Simulation summary

PBE predicts that Au6In4SnBi (C2/m) (-3.6% biaxial strain in the (010) plane, other dimensions held) (remark: doubtful: a control may not isolate what it is meant to, or may not be quite as described) has a ⟨dNN⟩ of 2.812 angstrom, a shortest Au–neighbor distance in the first coordination shell of 2.755 angstrom and a d_max from Au to its first coordination shell of 3.410 angstrom.
PBE predicts that Ba2ZrTiO6 (Pmm2) (-2.25% biaxial strain in the (001) plane, other dimensions held) has an average in-plane stress (tensile positive) of -9.319 GPa.
PBEsol predicts that MnCoNi2 (Pmmm) (-1% uniaxial strain along [100]) has an average DOS within approximately ±0.4 eV of the Fermi level of 1.284 states/eV per atom, a max. atomic spin moment ms of 2.810 μB, an E(ε) − E(0) of 1.041 meV per atom and a σ_uniaxial (tensile > 0) of -2.967 GPa.
SevenNet-l3i5 (machine-learned potential) gives In2GaAlO6 (R3) (-0.75% biaxial strain in the (11-20) plane) a volume per atom of 11 A^3/atom.
PBEsol gives CdMg2ZnO4 (Amm2) (+2.4% biaxial strain in the (001) plane, other dimensions held) an E(ε) − E(0) of 11.40 meV per atom and an average in-plane stress (tensile positive) of 5.631 GPa.
PBE predicts that Mg3ZnO4 (Pm-3m) has a lowest Γ-point phonon frequency excluding acoustic modes (imaginary reported as negative) of 178.7 1/cm and a mean electronic dielectric constant ε∞ of 3.725.
r2SCAN gives NaO (P4/mmm) a volume per atom of 10 A^3/atom. As measured, NaO (P-62m) has a volume of 12.40 Å³/atom (diffraction).
PBE gives SnGeO4 (Cmmm) (remark: without LO-TO splitting) a highest phonon wavenumber at q = 0 (without LO–TO splitting) of 728 1/cm.
PBEsol gives GeSi5 (Imm2) a harmonic average of the effective mass of holes over crystal directions of 0.197 m_e.
PBE gives SiGeO4 (Cmmm) a Debye temperature from elastic constants of 880.8 K.
PBE predicts that a free-standing 2D crystal of Hf3S4Se2 (-1% uniaxial strain in its plane, at right angles to a shortest lattice vector) has an in-plane lateral strain of 0.193 %.
LDA predicts that ScGa2PO7 (Cm) (+0.75% uniaxial strain along [010]) has an E(ε) − E(0) of 0.144 meV per atom and a σ_uniaxial (tensile > 0) of 0.820 GPa.